| Formula | Space group | Case | Theory | Remark | Result | measured |
|---|---|---|---|---|---|---|
| rhombohedral lead iron tin oxide PbFe2SnO6 | R3 | - | GGA-PBE | - | heat of formation -1.3 eV per atom | - |
| trigonal gallium aluminum phosphide GaAlP2 | P3m1 | - | MS2 | - | average electron effective mass 0.36 m_e | - |
| orthorhombic tungsten molybdenum oxide WMoO6 | Cmm2 | started as Cmm2 (form 1) | SCAN | doubtful: it includes the strain energy of another functional's geometry | heat of formation -2.2 eV per atom | - |
| monoclinic vanadium zirconium titanium silicide VZr4Ti3Si8 | Pm | - | LDA | doubtful: it includes the strain energy of another functional's geometry | heat of formation -0.8 eV per atom | - |
| trigonal Si2CGe | P3m1 | - | GGA-PBEsol | - | heat of formation 0.3 eV per atom | - |
| AgCu4As3S4 | Pm | +0.75% biaxial strain in the (001) plane | GGA-PBE | - | average volume per atom 20 Å³ per atom | - |
| Ag2Te | F-43m | - | r²SCAN | doubtful: the average over energy may be far from the value at the Fermi level itself, and can even change the other way | density of states within about 0.2 eV of the Fermi energy 0.038 states/eV per atom | - |
| tetragonal lead aluminum hafnium oxide PbAl2HfO6 | P4/mmm | on the lattice of BaAl2HfO6 | GGA-PBEsol | - | average nearest-neighbour interatomic distance 1.991 angstrom; mean Pb-site bond distance (CN = 12) 2.770 angstrom | - |
| tetragonal rubidium silver oxide RbAgO | I4/mmm | -1% biaxial strain in the (001) plane | r²SCAN | - | average volume per atom 24 Å³ per atom | unstrained RbAgO (I4/mmm): volume 23.74 Å³/atom (diffraction) |
| Ge2SbGaTe5 | P3m1 | at 3 GPa | rev-vdW-DF2 | - | average volume per atom 27 Å³ per atom | - |
| trigonal SnSi3C4 | P3m1 | +1.5% biaxial strain in the (0001) plane | GGA-PBEsol | - | average volume per atom 12 Å³ per atom | - |
| anatase-type ZrO2 | I41/amd | - | GGA-PBEsol | - | bulk modulus 183 GPa | ZrO2 (ZrO2 type, 7-coordinated, P21/c): bulk modulus 210 GPa |
| monoclinic GeSiCSn | Cm | - | PBE+D3(BJ) | - | theoretical E_gap 0.0 eV | - |
| monoclinic Co2S3O8 | C2/c | - | r²SCAN | - | largest atomic spin magnetic moment 2.710 μB | - |
| HfZr3S8 | Cmmm | - | MACE-MPA-0 (machine-learned potential) | doubtful: it relaxed to a cell whose proportions differ from the given one's by over 8% | average volume per atom 20 Å³ per atom | - |
| rhombohedral indium aluminum nitride InAlN2 | R3m | at 8 GPa | GGA-PBEsol | - | theoretical E_gap 0.9 eV | Al0.5In0.5N (alloy, wurtzite, P63mc): optical gap 2.56 eV (film, sputtered on sapphire, degenerate n-type 10^20-10^21 cm-3, Burstein-Moss shifted) |
| Ba3SnI8 | P3m1 | - | LDA (VWN) | - | theoretical E_gap 1.5 eV | - |
| tetragonal intermetallic Ti6AgAu | P4/mmm | P4/mmm order with 33% unlike pairs | r²SCAN | - | density of states within about 0.4 eV of the Fermi energy 1.395 states/eV per atom; energy relative to the Fm-3m ordering 16.33 meV/atom | - |
| monoclinic LuInSi2O7 | C2 | - | GGA-PBE | - | heat of formation -2.7 eV per atom | - |
| trigonal indium gallium antimonide InGa2Sb3 | P3m1 | at 1.5 GPa | GGA-PBE | - | average volume per atom 31 Å³ per atom | - |
| orthorhombic magnesium hafnium oxide MgHf2O5 | Cmcm | - | HSE06@PBE | - | theoretical lowest direct band-gap energy E_dir 6.543 eV | - |
| MnP-type NiSi | Pnma | - | MACE-MPA-0 (machine-learned potential) | - | average volume per atom 12 Å³ per atom | volume 12.09 Å³/atom (diffraction) |
| monoclinic ruthenium nickel germanide RuNiGe2 | P21 | +1% biaxial strain in the (010) plane | GGA-PBE | - | unit-cell edge length a 4.802 angstrom; cell length b 4.780 angstrom; c 4.859 angstrom; crystal density 9.083 g cm⁻³; average nearest-neighbour interatomic distance 2.456 angstrom; minimum first-shell coordination distance d_min of Ru 2.470 angstrom | - |
| orthorhombic tantalum(V) oxide (Ta2O5) | Pmmn | +1% biaxial strain in the (001) plane, other dimensions held | GGA-PBE | - | theoretical E_gap 2.2 eV | unstrained Ta2O5 (phase not stated): band gap 4.0 eV |